{"formula": "hexagonal C40 titanium disilicide", "measured": "TiSi2 (Fddd): band gap 0 eV (a metal, no gap)", "xc": "optB86b-vdW", "calculated energy band gap [eV]": 0.00}
{"formula": "RuAg", "sg": "No. 187", "xc": "SCAN", "D(E) averaged from about 0.2 eV below to about 0.2 eV above EF [states/eV per atom]": 0.757, "spin polarization P close to the Fermi level [%]": -4.45, "highest spin moment of any atom [μB]": 1.201}
{"formula": "SrSnO3", "sg": "Pm-3m", "case": "on the lattice of SrTiO3", "xc": "GGA-PBEsol", "remark": "without LO-TO splitting", "highest optical phonon frequency at Γ [cm⁻¹]": 886}
{"formula": "ordered Zn0.5Cd0.5Te", "sg": "No. 160", "case": "biaxial ε∥ = +0.75%, (0001) plane", "xc": "MACE-MPA-0 (machine-learned potential)", "E_strained − E_unstrained [meV atom⁻¹]": 0.849, "average in-plane normal stress (+ tensile, − compressive) [GPa]": 0.541}
{"formula": "MnPt5Ni6", "sg": "No. 123", "case": "biaxial ε∥ = +1%, (001) plane", "xc": "GGA-PBEsol", "D(E) averaged from about 0.4 eV below to about 0.4 eV above EF [states/eV per atom]": 1.467, "spin polarization P close to the Fermi level [%]": -22.42, "highest spin moment of any atom [μB]": 3.317, "E_strained − E_unstrained [meV atom⁻¹]": 1.646, "average in-plane normal stress (+ tensile, − compressive) [GPa]": 1.963}
{"formula": "CoAgAl6", "sg": "P-6m2", "xc": "GGA-PBEsol", "calculated energy band gap [eV]": 0.00}
{"formula": "SrCu2O3", "sg": "No. 65", "case": "P = 4.5 GPa", "xc": "PET-OMat-S (machine-learned potential)", "average volume per atom [Å³/atom]": 13.0}
{"formula": "chalcopyrite zinc tin antimonide", "case": "biaxial ε∥ = +1.2%, (001) plane", "measured": "unstrained ZnSnSb2 (chalcopyrite, I-42d): a = 6.273, c = 12.546 Å (298 K), density 5.752 g/cm³ (X-ray)", "xc": "GGA-PBEsol", "lattice parameter a [Å]": 6.352, "unit cell dimension c [Å]": 12.46, "density ρ [g/cm³]": 5.650, "average nearest-neighbor distance ⟨dNN⟩ [Å]": 2.687, "shortest Sb nearest-neighbour distance [Å]": 2.637, "longest Sb–X distance (X = first-shell neighbor) [Å]": 2.836}